{"compound": "C2SiTi(11-20)", "space_group": "P3m1, No. 156", "system": "8.0 Å thin film", "method": "PBE", "mean nearest-neighbour distance [Å]": 1.899, "film thickness measured between the outermost atomic centers [Å]": 6.718, "minimum distance between any two atoms [Å]": 1.790}
{"compound": "Se6Sn2Ta", "space_group": "P-3m1, No. 164", "method": "PBE+D3(BJ)", "mean density of states in a window of roughly ±0.4 eV centred on E_F [states/eV per atom]": 0.251}
{"compound": "ReSTe", "space_group": "F-43m", "system": "(001) surface, 5.0 Å film", "method": "PBEsol", "workfunction [eV]": 4.81}
{"compound": "wurtzite MgTe", "space_group": "P63mc", "method": "MACE-MPA-0 (machine-learned potential)", "volume [Å³/atom]": 34.5, "expt.": "volume = 33.00 Å³/atom (diffraction)"}
{"compound": "AlGaN2", "system": "(11-20) surface slab, around 8 Å in thickness", "method": "PBEsol", "ionization potential (IP) [eV]": 5.76}
{"compound": "HfS5SeSn2", "space_group": "Cm, No. 8", "system": "nanosheet, number of layers: 2", "method": "LDA", "remark": "doubtful", "ionization potential (IP) [eV]": 6.51}
{"compound": "AlGa4InSb6", "space_group": "P3m1, No. 156", "method": "PBE", "cell parameter a [Å]": 4.448, "unit-cell edge length c [Å]": 21.80}
{"compound": "C2SiZr(11-20)", "space_group": "R3m, No. 160", "system": "4.9 Å thin film", "method": "SevenNet-0 (machine-learned potential)", "surface energy per unit area [J/m2]": 1.81}
{"compound": "STaTe", "space_group": "F-43m, No. 216", "method": "PBE", "cell parameter a [Å]": 10.64, "D_calc [g/cm³]": 7.521, "mean nearest-neighbour distance [Å]": 2.596, "minimum distance between any two atoms [Å]": 2.430}
{"compound": "Sc4GaN5", "space_group": "C2/m", "system": "(110) surface, 11.9 Å film", "method": "PBEsol", "calculated energy band gap [eV]": 0.70}
{"compound": "AlInN2", "space_group": "P3m1, No. 156", "system": "Hg at the Al position (site 1 of 3), 1 out of 9", "method": "revPBE", "remark": "doubtful: it includes the strain energy of another functional's geometry", "substitutional energy [eV]": 4.49}
{"compound": "tetragonal CaO3Ti", "space_group": "I4/mcm, No. 140", "method": "MACE-MPA-0 (machine-learned potential)", "formation energy [eV atom⁻¹]": -3.28, "expt.": "CaO3Ti (Pnma): formation enthalpy = -1660.6 kJ/mol (298 K)"}
{"compound": "HfO4Ti(001)", "space_group": "P2/c, No. 13", "system": "10.2 Å thin film", "method": "revPBE", "remark": "doubtful: it includes the strain energy of another functional's geometry", "surface energy per unit area [J/m2]": 0.96}
{"compound": "SSe5Sn3", "space_group": "R3, No. 146", "system": "nanosheet, 1 monolayer", "method": "PBE+D3(BJ)", "remark": "doubtful", "ionization potential (IP) [eV]": 6.09}
{"compound": "Hf2O8TiV", "space_group": "C222, No. 21", "method": "r2SCAN", "remark": "doubtful", "mean density of states in a window of roughly ±0.4 eV centred on E_F [states/eV per atom]": 0.260, "electron spin polarization in an energy window around E_F [%]": 99.58}
{"compound": "ClCrO", "space_group": "Pmmn, No. 59", "system": "nanosheet, number of layers: 2", "method": "vdW-DF-C09", "energy of cleavage [J/m2]": 0.32}
{"compound": "AuCuSn8", "space_group": "C222", "system": "(010) surface, 11.8 Å film", "method": "PBE", "surface energy per unit area [J/m2]": 0.31}
{"compound": "InN3Sc2(001)", "space_group": "Immm, No. 71", "system": "4.8 Å thin film", "method": "PBEsol", "workfunction [eV]": 3.70}
{"compound": "GeSeSn2Te2(11-20)", "space_group": "P3m1, No. 156", "system": "8.5 Å thin film", "method": "PBEsol", "ionization potential (IP) [eV]": 4.61}
{"compound": "CdSeTeZn", "space_group": "R3m, No. 160", "system": "Sb at the Zn position, 1 out of 7", "method": "r2SCAN", "cell parameter a [Å]": 4.364, "unit-cell edge length c [Å]": 21.58, "mean distance between the dopant and its 4 nearest neighbours [Å]": 2.983, "per-atom volume change ΔV/V_0 [%]": 3.344}
{"compound": "MoSSe", "space_group": "P-6m2, No. 187", "system": "As at the Se position, 1 out of 8", "method": "LDA", "remark": "doubtful", "net spin magnetization integrated over the cell [Bohr magnetons]": 0.000, "maximum local spin moment [Bohr magnetons]": 0.000}
{"compound": "Ag2Cu3Ni", "space_group": "C2/m, No. 12", "method": "EAM (force field)", "bulk elastic modulus [GPa]": 123}
{"compound": "O2Si(110)", "space_group": "C2221, No. 20", "system": "4.3 Å thin film", "method": "HSEsol", "calculated E_g (direct) [eV]": 7.446, "expt.": "bulk O2Si (P42/mnm): optical gap = 8.75 eV (single crystal, 290 K, optical absorption threshold)"}
{"compound": "O2SSc2", "space_group": "P63/mmc, No. 194", "method": "PBEsol", "calculated max. energy gap near E_F [eV]": 1.938, "calculated ε(lowest unoccupied) − ε(highest occupied) [eV]": 1.938}